r2SCAN+U gives Cu5F12Mn (C2/m, No. 12) a cell volume per atom of 12 A^3/atom.
r2SCAN predicts that Hf2Ni4GaAl (P-3m1) has a cell volume per atom of 14 A^3/atom.
r2SCAN gives CaGeHNi (P4/nmm, No. 129) a cell volume per atom of 15 A^3/atom. Experimentally, it has a volume of 15.56 Å³/atom (diffraction).
r2SCAN+rVV10 gives Cm2CCl2 (P-3m1, No. 164) a cell volume per atom of 23 A^3/atom.
r2SCAN+rVV10 predicts that In2SbTe (P4/mmm, No. 123) has a cell volume per atom of 29 A^3/atom.
r2SCAN predicts that Ag5GeMg6 (P2/m, No. 10) has a cell volume per atom of 18 A^3/atom.
r2SCAN predicts that InNb5 (Cmmm, No. 65) has a cell volume per atom of 18 A^3/atom.
r2SCAN+rVV10 gives Cl2NPu2S (Pmc21, No. 26) a cell volume per atom of 23 A^3/atom.
r2SCAN+rVV10 gives C13H16N4OS (P-1, No. 2) a cell volume per atom of 9 A^3/atom.
r2SCAN predicts that HfIn2Pd3 (Cmmm, No. 65) has a cell volume per atom of 18 A^3/atom.
r2SCAN predicts that AlSr8 (I4/mmm, No. 139) has a cell volume per atom of 48 A^3/atom.
r2SCAN gives Ba4Ir3O10 (Cmce, No. 64) a cell volume per atom of 15 A^3/atom. As measured, Ba4Ir3O10 (Cmce) has a volume of 14.98 Å³/atom (diffraction).
r2SCAN predicts that AlCa10O50Si10TaTi8 (P-1, No. 2) has a cell volume per atom of 12 A^3/atom.
r2SCAN+rVV10 predicts that Hf2AsSe2 (R-3m) has a cell volume per atom of 23 A^3/atom.
r2SCAN gives ErBiO4 (C2/c) a cell volume per atom of 13 A^3/atom.
r2SCAN gives B6Ba7HfO18 (R-3, No. 148) a cell volume per atom of 15 A^3/atom.
r2SCAN gives Ba2Ge4In3Mg (P-4m2, No. 115) a cell volume per atom of 27 A^3/atom.
r2SCAN gives ZrNi9Sb2 (P4/mmm) a cell volume per atom of 13 A^3/atom.
r2SCAN gives Ca5PdAu2 (Pbam) a cell volume per atom of 28 A^3/atom.
r2SCAN+rVV10 predicts that PbSe (P63mc, No. 186) has a cell volume per atom of 30 A^3/atom. In experiments on PbSe (Fm-3m), the volume is 28.45 Å³/atom (120 K, diffraction).
r2SCAN+rVV10 predicts that AgBr6Cs2Y (Fm-3m, No. 225) has a cell volume per atom of 35 A^3/atom.
r2SCAN gives YIr4Sn6 (I-42m) a cell volume per atom of 21 A^3/atom.
r2SCAN predicts that GeS3Sc6 (P21/m, No. 11) has a cell volume per atom of 20 A^3/atom.
r2SCAN predicts that FeGe2Ni8 (Immm, No. 71) has a cell volume per atom of 12 A^3/atom.
r2SCAN predicts that Rh6RuTi (P4/mmm, No. 123) has a cell volume per atom of 14 A^3/atom.
r2SCAN gives CuP4Si3 (Fmm2, No. 42) a cell volume per atom of 18 A^3/atom.
r2SCAN gives AsCa4Ge (P4/mmm, No. 123) a cell volume per atom of 29 A^3/atom.
r2SCAN+rVV10 predicts that BrCl3Ti (Pmn21, No. 31) has a cell volume per atom of 30 A^3/atom.
r2SCAN+U+rVV10 gives Br5CsMnSr (C2/c, No. 15) a cell volume per atom of 39 A^3/atom.
r2SCAN+rVV10 predicts that At2NaRb (R-3m, No. 166) has a cell volume per atom of 43 A^3/atom.
r2SCAN gives Li2Sr3In (P-3m1) a cell volume per atom of 36 A^3/atom.
r2SCAN predicts that HfZr2Zn3 (P4/mmm) has a cell volume per atom of 18 A^3/atom.